We ran r2SCAN+D4 on rhombohedral bismuth sulfide (Bi2S3) [R-3m, #166] ((0001) biaxial strain, ε = -1.5%) and found that its energy relative to the unstrained cell is 4.107 meV/atom and its mean in-plane stress, positive in tension is -1.631 GPa.
When α-Si3N4 [P31c] (-0.75% biaxial strain in the (0001) plane) is calculated with HSE06 hybrid DFT, the theoretical smallest direct gap is 6.309 eV. Experimentally, unstrained Si3N4 (P31c) has an optical gap of 5.6 eV (powder, diffuse reflectance edge).